First-principles data

1. Ag₂Cu₂TiS₄ (I4̄2m): GGA-PBEsol a-axis lattice constant 5.455 angstrom, unit-cell parameter c 11.49 angstrom, crystal density 5.041 g/cc, average nearest-neighbour interatomic distance 2.338 angstrom
2. K₂MgCoH₆ (P3̄m1), at 7.5 GPa: r²SCAN a-axis lattice constant 5.282 angstrom, unit-cell parameter c 4.612 angstrom, crystal density 2.495 g/cc, average nearest-neighbour interatomic distance 1.837 angstrom, shortest K–X distance (X in the first shell) 2.601 angstrom, largest K–ligand distance in the first coordination shell 2.652 angstrom
3. γ-lead tetragermanate, +1.2% uniaxial strain along [100]: r²SCAN a-axis lattice constant 7.455 angstrom, lattice constant b 11.46 angstrom, unit-cell parameter c 4.659 angstrom, crystal density 5.920 g/cc, average nearest-neighbour interatomic distance 1.811 angstrom, shortest Ge–X distance (X in the first shell) 1.738 angstrom; vs measured: PbGe4O9 (C2): a = 7.328, b = 11.447 Å (diffraction structure determination, on the paper's own axes); unstrained PbGe4O9 (otjisumeite): density 5.77 g/cm³ (single crystal, calculated from X-ray cell)
4. TaNbRu₂Co₄ (Pmm2): r²SCAN a-axis lattice constant 3.705 angstrom, lattice constant b 3.705 angstrom, unit-cell parameter c 7.405 angstrom, crystal density 11.63 g/cc, average nearest-neighbour interatomic distance 2.579 angstrom
5. Sr₂IrPtGa₄ (Amm2), +1.5% biaxial strain in the (001) plane: r²SCAN a-axis lattice constant 7.494 angstrom, lattice constant b 4.221 angstrom, unit-cell parameter c 11.13 angstrom, crystal density 7.936 g/cc, average nearest-neighbour interatomic distance 2.697 angstrom, shortest Ir–X distance (X in the first shell) 2.567 angstrom
6. MgY2Ag (P4/mmm): r²SCAN a-axis lattice constant 3.717 angstrom, unit-cell parameter c 7.410 angstrom, crystal density 5.027 g/cc, average nearest-neighbour interatomic distance 3.186 angstrom, min. NN distance for Ag 3.154 angstrom
7. barium manganese arsenide (BaMn₂As₂) (I4/mmm): GGA-PBEsol a-axis lattice constant 4.009 angstrom, unit-cell parameter c 13.02 angstrom, crystal density 6.299 g/cc, average nearest-neighbour interatomic distance 2.636 angstrom; vs measured: a = 4.169, c = 13.473 Å (tetragonal ThCr2Si2-type, single crystal, 293 K, single-crystal x-ray diffraction)
8. Ti₃NbFe (C2/m), at 4 GPa: r²SCAN a-axis lattice constant 15.60 angstrom, lattice constant b 2.973 angstrom, unit-cell parameter c 6.687 angstrom, crystal density 6.417 g/cc, average nearest-neighbour interatomic distance 2.578 angstrom, shortest Fe–X distance (X in the first shell) 2.506 angstrom
9. carbon ditelluride (CTe₂) (Cmce): r2SCAN+D3(BJ) (remark: doubtful: two programs disagree under rev-vdW-DF2) a-axis lattice constant 7.026 angstrom, unit-cell parameter c 9.185 angstrom
10. CdPbSeTe (P4/nmm), at 3 GPa: r²SCAN a-axis lattice constant 4.371 angstrom, unit-cell parameter c 11.70 angstrom, crystal density 7.819 g/cc, average nearest-neighbour interatomic distance 2.762 angstrom, shortest Se–X distance (X in the first shell) 2.638 angstrom, largest Se–ligand distance in the first coordination shell 3.091 angstrom
11. PtGeS (Pca2₁): r²SCAN a-axis lattice constant 5.896 angstrom, lattice constant b 5.936 angstrom, unit-cell parameter c 5.868 angstrom, crystal density 9.696 g/cc, average nearest-neighbour interatomic distance 2.370 angstrom
12. La₂Mo₂C₃ (C2/m), +3% biaxial strain in the (100) plane: r²SCAN a-axis lattice constant 12.25 angstrom, lattice constant b 3.586 angstrom, unit-cell parameter c 6.186 angstrom, crystal density 7.025 g/cc, average nearest-neighbour interatomic distance 2.229 angstrom, shortest La–X distance (X in the first shell) 2.610 angstrom
13. LaAlF₆ (Fm3̄m): HSE a-axis lattice constant 8.279 angstrom, crystal density 3.276 g/cc, average nearest-neighbour interatomic distance 1.875 angstrom, shortest F–X distance (X in the first shell) 1.810 angstrom, largest F–ligand distance in the first coordination shell 1.810 angstrom
14. Bi₂TeO₆ (Cmce), -1% biaxial strain in the (100) plane: r²SCAN a-axis lattice constant 5.418 angstrom, lattice constant b 16.48 angstrom, unit-cell parameter c 5.333 angstrom, crystal density 8.947 g/cc, average nearest-neighbour interatomic distance 2.056 angstrom, shortest O–X distance (X in the first shell) 1.865 angstrom
15. In₃GaAl₂As₆ (Cm): HSE a-axis lattice constant 13.79 angstrom, lattice constant b 4.156 angstrom, unit-cell parameter c 11.78 angstrom, crystal density 4.992 g/cc, average nearest-neighbour interatomic distance 2.499 angstrom, lattice parameter β (conventional cell) 115.3 °
16. Mg₄Fe₆MoO₁₆ (Fmm2): PBE+U a-axis lattice constant 13.12 angstrom, lattice constant b 13.16 angstrom, unit-cell parameter c 9.283 angstrom